DFT results

Zr6CuBi2 [No. 189]
functional: DFT-r2SCAN
lattice constant a: 7.821 Å
lattice constant c: 3.813 Å
density: 8.457 g/cm³
mean distance to the nearest neighbour: 2.882 Å

Ta4Cr3C7 [R3], spins up-up-down
functional: DFT-PBEsol
lattice constant a: 8.087 Å
lattice constant c: 7.463 Å
density: 11.39 g/cm³
mean distance to the nearest neighbour: 2.069 Å

ZrCuSiP [No. 129]
functional: DFT-r2SCAN
lattice constant a: 3.578 Å
lattice constant c: 9.510 Å
density: 5.834 g/cm³
mean distance to the nearest neighbour: 2.513 Å
experiment: a = 3.567, c = 9.446 Å

TeO2Br2 [No. 123]
functional: DFT-r2SCAN
lattice constant a: 3.834 Å
lattice constant c: 8.197 Å
density: 4.402 g/cm³
mean distance to the nearest neighbour: 2.161 Å

CaMg2Co6Ni3 [No. 166]
functional: DFT-PBE
lattice constant a: 4.822 Å
lattice constant c: 24.13 Å

Nb3Mo2CrC2N4 [No. 8]
functional: DFT-r2SCAN
lattice constant a: 12.39 Å
lattice constant b: 2.899 Å
lattice constant c: 7.568 Å
density: 8.081 g/cm³
mean distance to the nearest neighbour: 2.144 Å
β of the conventional cell: 114.4 °

Ba4SiGe3N8 [No. 81]
functional: DFT-HSE06
lattice constant a: 5.715 Å
lattice constant c: 7.500 Å
density: 6.151 g/cm³
mean distance to the nearest neighbour: 2.056 Å

Ti7Ni6 [No. 166], ε_biax = +1.5% in the (0001) plane
functional: DFT-r2SCAN
lattice constant a: 4.909 Å
lattice constant c: 25.55 Å
density: 6.420 g/cm³
mean distance to the nearest neighbour: 2.513 Å
shortest distance from Ni to its first shell of neighbours: 2.409 Å
longest distance from Ni to its first shell of neighbours: 2.973 Å

MnRhAs [No. 189], parallel spin configuration
functional: DFT-PBEsol
lattice constant a: 6.401 Å
lattice constant c: 3.587 Å
density: 9.111 g/cm³
mean distance to the nearest neighbour: 2.460 Å
experiment: MnRhAs (P-62m): a = 6.482, c = 3.714 Å (diffraction)

CoNi7 [No. 187]
functional: DFT-PBEsol
lattice constant a: 4.896 Å
lattice constant c: 4.007 Å
density: 9.379 g/cm³
mean distance to the nearest neighbour: 2.445 Å

NiPtCuAl3 [No. 25]
functional: DFT-r2SCAN
lattice constant a: 4.206 Å
lattice constant b: 4.212 Å
lattice constant c: 5.400 Å
density: 6.913 g/cm³
mean distance to the nearest neighbour: 2.464 Å

M-carbon (C) [No. 12]
functional: DFT-r2SCAN
lattice constant a: 9.170 Å
lattice constant b: 2.518 Å
lattice constant c: 4.138 Å
density: 3.366 g/cm³
mean distance to the nearest neighbour: 1.522 Å
β of the conventional cell: 97.02 °
experiment: C (graphite, P63/mmc): density = 2267 kg/m³, or 2.267 g/cm³

LaRhSi2 [No. 63], ε_[010] = -1%, uniaxial
functional: DFT-r2SCAN
lattice constant a: 4.345 Å
lattice constant b: 16.79 Å
lattice constant c: 4.222 Å
density: 6.426 g/cm³
mean distance to the nearest neighbour: 2.591 Å
shortest distance from Si to its first shell of neighbours: 2.371 Å

Mn2AlSi [No. 139], ferromagnetic (110) planes stacked antiferromagnetically
functional: DFT-PBEsol
remark: doubtful: a label or description may not fit the structure that was computed
lattice constant a: 3.921 Å
lattice constant c: 6.000 Å

BeZnHg3Te5 [Pm], -1% biaxial strain in the (001) plane
functional: DFT-HSE06
lattice constant a: 7.639 Å
lattice constant b: 4.405 Å
lattice constant c: 18.58 Å
density: 7.051 g/cm³
mean distance to the nearest neighbour: 2.650 Å
shortest distance from Hg to its first shell of neighbours: 2.785 Å

W2CrTe4Se2 [P3m1], no spin
functional: r2SCAN+rVV10
lattice constant a: 3.440 Å
lattice constant c: 21.21 Å
density: 8.312 g/cm³
mean distance to the nearest neighbour: 2.635 Å

BaSrLaTaO6 [No. 8]
functional: DFT-HSE06
lattice constant a: 10.34 Å
lattice constant b: 6.035 Å
lattice constant c: 6.076 Å
density: 6.822 g/cm³
mean distance to the nearest neighbour: 2.154 Å
β of the conventional cell: 124.7 °

Ag3Sn [P63/mmc]
functional: DFT-r2SCAN
lattice constant a: 6.037 Å
lattice constant c: 4.784 Å
density: 9.729 g/cm³
mean distance to the nearest neighbour: 2.949 Å
shortest distance from Sn to its first shell of neighbours: 2.981 Å
longest distance from Sn to its first shell of neighbours: 3.019 Å
experiment: a = 2.98 Å (hcp); Ag3Sn (Cu3Ti type (oP8), Pmmn): density = 9.93 g/cm³

GdY3Cu2O8 [Amm2]
functional: DFT-PBEsol
lattice constant a: 5.416 Å
lattice constant b: 5.417 Å
lattice constant c: 11.62 Å
density: 6.616 g/cm³
mean distance to the nearest neighbour: 2.095 Å
shortest distance from O to its first shell of neighbours: 1.915 Å

NaLi2AcP2 [No. 164], ε_[0001] = -0.8%, uniaxial
functional: DFT-HSE06
lattice constant a: 4.397 Å
lattice constant c: 7.167 Å
density: 4.510 g/cm³
mean distance to the nearest neighbour: 2.736 Å
shortest distance from P to its first shell of neighbours: 2.633 Å
longest distance from P to its first shell of neighbours: 3.149 Å

In3Ag2Co2Sb3 [No. 156]
functional: DFT-r2SCAN
lattice constant a: 4.200 Å
lattice constant c: 13.94 Å
density: 8.140 g/cm³
mean distance to the nearest neighbour: 2.670 Å
shortest distance from Ag to its first shell of neighbours: 2.680 Å
longest distance from Ag to its first shell of neighbours: 3.375 Å

RuB [P-6m2], -1.6% uniaxial strain along [11-20]
functional: DFT-r2SCAN
lattice constant a: 2.858 Å
lattice constant c: 2.854 Å
density: 9.299 g/cm³
mean distance to the nearest neighbour: 2.172 Å
shortest distance from B to its first shell of neighbours: 2.172 Å
longest distance from B to its first shell of neighbours: 2.182 Å
experiment: unstrained RuB (WC type, P-6m2): a = 2.852, c = 2.855 Å

K3Mg2F7 [I4/mmm]
functional: DFT-r2SCAN
lattice constant a: 3.960 Å
lattice constant c: 21.04 Å
density: 3.009 g/cm³
mean distance to the nearest neighbour: 2.158 Å
shortest distance from K to its first shell of neighbours: 2.624 Å
longest distance from K to its first shell of neighbours: 2.802 Å

CdI2-type SiS2 [P-3m1]
functional: HSE06+D3
lattice constant a: 3.257 Å
lattice constant c: 5.957 Å
density: 2.797 g/cm³
mean distance to the nearest neighbour: 2.288 Å
shortest distance from S to its first shell of neighbours: 2.288 Å
longest distance from S to its first shell of neighbours: 2.288 Å
experiment: SiS2 (orthorhombic, Ibam): density = 2.04 g/cm³